According to PET-MAD-S 1.6 (machine-learned potential), Ta3VS10 (Pm, #6) has an atomic volume of 23.4 Å^3/atom.

According to DFT (PBE), ordered PtGe0.5Si0.5 (Pmc21, #26) (-4.5% uniaxial strain along [010]) has an atomic volume of 16.0 Å^3/atom.

At the PET-OMat-S (machine-learned potential) level, Co3NiB2 (Fmm2, #42) (+1.5% uniaxial strain along [010]) shows an atomic volume of 8.7 Å^3/atom.

At the DFT (PBE) level, Zn3CdS2Te2 (P4/mmm, #123) shows an atomic volume of 22.0 Å^3/atom.

At the DFT-LDA level, Ba2HgH6 (I4/mmm) shows an atomic volume of 13.9 Å^3/atom.

According to PET-OMAD-S (machine-learned potential), BaSr2Sn3O9 (P4/mmm, #123) (+2.4% uniaxial strain along [110]) has an atomic volume of 13.8 Å^3/atom.

At the DFT (PBEsol) level, Ni2NCl (P3m1, #156) shows an atomic volume of 12.8 Å^3/atom.

According to DFT-LDA, ZrSiC2 (P63mc, #186) has an atomic volume of 13.1 Å^3/atom.

According to PET-OMat-S (machine-learned potential), CsCl-type cesium iodide (Pm-3m, #221) (at 3 GPa) has an atomic volume of 42.2 Å^3/atom. In the lab, CsI (Pm-3m) at ambient pressure shows a volume of 47.62 Å³/atom (diffraction).

According to DFT (PBEsol), CdZnSnO4 (Pmma) has an atomic volume of 12.9 Å^3/atom.

According to rVV10, VBN2 (P-6m2, #187) (remark: not the ground state; doubtful) has an atomic volume of 12.0 Å^3/atom.

According to DFT (PBEsol), KMgScN2 (P-4m2, #115) (+2.4% uniaxial strain along [001]) has an atomic volume of 19.3 Å^3/atom.

According to PET-MAD-S 1.6+D3(BJ) (machine-learned potential), Na3PS4 (I-43m) (+4.5% uniaxial strain along [111]) has an atomic volume of 20.5 Å^3/atom. Experimentally, unstrained Na3PS4 (P-421c) has a volume of 21.44 Å³/atom (300 K, diffraction).

At the SevenNet-0 (machine-learned potential) level, Sc2H3P3O9 (P63/m, #176) (+2.4% biaxial strain in the (0001) plane) shows an atomic volume of 15.1 Å^3/atom. As measured, unstrained Sc2H3P3O9 (P63/m) has a volume of 13.52 Å³/atom (293 K, diffraction).

According to MACE-MPA-0 (machine-learned potential), Sc3Al2GaN6 (C2/m, #12) has an atomic volume of 10.4 Å^3/atom.

According to rev-vdW-DF2, TaGe (R-3m, #166) has an atomic volume of 19.5 Å^3/atom.

According to PET-OMat-S (machine-learned potential), BaCdOSe (Cmcm, #63) has an atomic volume of 24.1 Å^3/atom.

According to optB88-vdW, ordered Hf0.75Ti0.25N (R-3m, #166) (+2% biaxial strain in the (0001) plane) has an atomic volume of 11.6 Å^3/atom.

At the PET-OMat-S (machine-learned potential) level, Sr2HfFeO6 (P4/mmm) shows an atomic volume of 13.0 Å^3/atom.

At the SevenNet-l3i5 (machine-learned potential) level, ordered Sn0.25Si0.75O2 (P3m1, #156) shows an atomic volume of 19.8 Å^3/atom.

According to SevenNet-0 (machine-learned potential), CoHgPb4 (I422, #97) has an atomic volume of 25.9 Å^3/atom.

At the DFT (PBE) level, LaY (R-3m, #166) shows an atomic volume of 34.5 Å^3/atom.

At the DFT (r2SCAN) level, rock salt zirconium nitride shows an atomic volume of 12.1 Å^3/atom. As measured, it has a volume of 11.99 Å³/atom (diffraction).

According to DFT-LDA, CoFe (P2/c) has an atomic volume of 10.4 Å^3/atom. As measured, CoFe (Pm-3m) has a volume of 11.66 Å³/atom (diffraction).